| compound | space group | system | functional | remark | result | expt. |
|---|---|---|---|---|---|---|
| monoclinic InSe | C2/m | sheet, 3 layers | r²SCAN+rVV10 | - | CBM depth below vacuum 4.06 eV | InSe (layered, R3m): electron affinity 4.45 eV (few layers) |
| TaVC₂ | R3̄m | - | PET-MAD-S 1.6 (machine-learned potential) | - | average volume per atom 10.0 Å^3/atom | - |
| Zn₂CdSe₃(101̄0) surface | P6₃mc | 10.6 Å film | r2SCAN | - | ionization potential (IP) 5.81 eV | - |
| CaSrTe₂(110) surface | P4/mmm | 12.9 Å film | PBEsol+D3(BJ) | - | ionization potential (IP) 4.44 eV | - |
| delafossite CuRhO2 | R-3m | neutral Cu vacancy, 28-atom cell, from the pure elements | SevenNet-0+D3(BJ) (machine-learned potential) | - | defect formation enthalpy ΔH_f 0.56 eV | - |
| NbTa₂C₃ | Immm | - | PBEsol | - | lowest optical phonon frequency at Γ (imaginary shown as negative) 126.1 1/cm | - |
| Sn₂SiGeSe₈ | P1̄ | - | PBEsol | doubtful: the cell and its end members may not have kept one structure | ΔE_mix vs. P21/c SnGeSe₄ and P21/c SnSiSe₄ -2.023 meV/atom | - |
| Li₂TiZr | Imma | - | PBEsol | - | average bond length from Ti to its 12 closest atoms 3.009 angstrom | - |
| NiPtGe(100) surface | Pmmn | 5.6 Å film | PBEsol | - | mean NN distance 2.346 angstrom; slab thickness d between the centres of the outermost atoms 4.382 angstrom; shortest interatomic distance d_min 2.267 angstrom | - |
| Mg2Cd | Cmcm | Zn substituting for Mg (next to 6 Cd and 6 Mg), 1 in 24 | PBE | - | substitution energy 0.27 eV | - |
| K2AgAuO4 | P-1 | - | SevenNet-l3i5+D3(BJ) (machine-learned potential) | - | ΔH_f -0.69 eV atom⁻¹ | - |
| P | - | Sb substitutional (Sb_P) in a sheet, under +0.8% of biaxial strain in its plane, 3.12% Sb | HSE06 | - | theoretical maximum bandgap in the neighbourhood of the Fermi energy 1.639 eV; theoretical occupied-unoccupied gap 1.639 eV | - |